Computed values

compound  space group  system  theory  volume [Å³/atom]  experiment
ZnSe  R3m  -  Stillinger-Weber (force field)  23  ZnSe (F-43m): volume = 22.55 Å³/atom (diffraction)
intermetallic FeCo₁₀Ni  Pmm2  at 20 GPa  GGA-PBEsol  10  -
MoO3  P6/mmm  -  r²SCAN  11  MoO3 (Pnma): volume = 12.69 Å³/atom (diffraction)
Al₄Si₂SeS  Aem2  -  GGA-PBEsol  22  -